First-principles data

In the lab, PbS (Fm-3m) shows a = 5.935 Å and a density of 7.5 g/cm³ (300 K). PBEsol gives B1 PbS a lattice constant a of 5.902 Å, a density of 7.731 g/cm³, a mean distance to the nearest neighbour of 2.951 Å, a shortest distance from Pb to its first shell of neighbours of 2.951 Å and a longest distance from Pb to its first shell of neighbours of 2.951 Å.
PBE gives In2Ga3As5 (space group #160) a lattice constant a of 4.193 Å, a lattice constant c of 51.43 Å, a density of 5.174 g/cm³, a mean distance to the nearest neighbour of 2.535 Å, a shortest distance from In to its first shell of neighbours of 2.616 Å and a longest distance from In to its first shell of neighbours of 2.674 Å.
As measured, MnRuAs (P-62m) at ambient pressure has a = 6.516, c = 3.614 Å (diffraction). PBEsol predicts that MnRuAs (space group #189) (under 3 GPa pressure) has a lattice constant a of 6.412 Å, a lattice constant c of 3.547 Å, a density of 9.111 g/cm³, a mean distance to the nearest neighbour of 2.478 Å, a shortest distance from Ru to its first shell of neighbours of 2.416 Å and a longest distance from Ru to its first shell of neighbours of 2.424 Å.
In experiments on LuTaO4 (phase not stated) at ambient pressure, the density is 9.75 g/cm³. PBE predicts that LuTaO4 (space group #115) (under 5 GPa pressure) has a lattice constant a of 3.552 Å, a lattice constant c of 5.319 Å, a density of 10.39 g/cm³, a mean distance to the nearest neighbour of 2.082 Å, a shortest distance from Lu to its first shell of neighbours of 2.147 Å and a longest distance from Lu to its first shell of neighbours of 2.147 Å.
PBEsol gives ZrSn3S8 (space group #166) a lattice constant a of 7.327 Å, a lattice constant c of 17.91 Å, a density of 4.212 g/cm³, a mean distance to the nearest neighbour of 2.571 Å, a shortest distance from Zr to its first shell of neighbours of 2.575 Å and a longest distance from Zr to its first shell of neighbours of 2.575 Å.
PBEsol predicts that K2NF (space group P-6m2) (at 5 GPa) has a lattice constant a of 4.105 Å, a lattice constant c of 9.358 Å, a density of 2.704 g/cm³, a mean distance to the nearest neighbour of 2.279 Å and a mean distance from the K site to its 6 nearest neighbours of 2.662 Å.
In the lab, Sb2SeTe2 (R-3m) shows a = 4.188, c = 29.937 Å (tetradymite type). PBE+D3(BJ) predicts that tetradymite-type Sb2SeTe2 (space group #166) has a lattice constant a of 4.187 Å, a lattice constant c of 29.33 Å, a density of 6.464 g/cm³, a mean distance to the nearest neighbour of 2.986 Å, a shortest distance from Se to its first shell of neighbours of 2.993 Å and a longest distance from Se to its first shell of neighbours of 2.993 Å.
In the lab, LaB6 (Pm-3m) shows a = 4.16 Å (CaB6 type (D21)) and a density of 4.72 g/cm³ (cubic, CsCl type). r²SCAN predicts that LaB6 (space group Pm-3m) has a lattice constant a of 4.153 Å, a density of 4.725 g/cm³ and a mean distance to the nearest neighbour of 1.860 Å.
PBEsol predicts that Ni8SiGe7 (space group #6) (+0.8% isotropic strain within the (001) plane) has a lattice constant a of 5.361 Å, a lattice constant b of 3.443 Å, a lattice constant c of 11.32 Å, a density of 7.993 g/cm³, a mean distance to the nearest neighbour of 2.323 Å and a shortest distance from Ni to its first shell of neighbours of 2.271 Å.
PBE predicts that Mg18FeCo4Ni3 (space group #8) has a lattice constant a of 15.10 Å, a lattice constant b of 4.352 Å, a lattice constant c of 14.10 Å and a β of the conventional cell of 95.00 °.
rev-vdW-DF2 predicts that Mo2STe3 (space group #156) (+1% isotropic strain within the (0001) plane) has a lattice constant a of 3.472 Å, a lattice constant c of 13.54 Å, a density of 7.125 g/cm³, a mean distance to the nearest neighbour of 2.639 Å, a shortest distance from Mo to its first shell of neighbours of 2.467 Å and a longest distance from Mo to its first shell of neighbours of 2.739 Å.
PBEsol gives CoNi3 (space group #139) (uniaxially strained by +3% along [001]) a lattice constant a of 3.426 Å, a lattice constant c of 7.183 Å, a density of 9.260 g/cm³, a mean distance to the nearest neighbour of 2.422 Å, a shortest distance from Co to its first shell of neighbours of 2.422 Å and a longest distance from Co to its first shell of neighbours of 2.482 Å.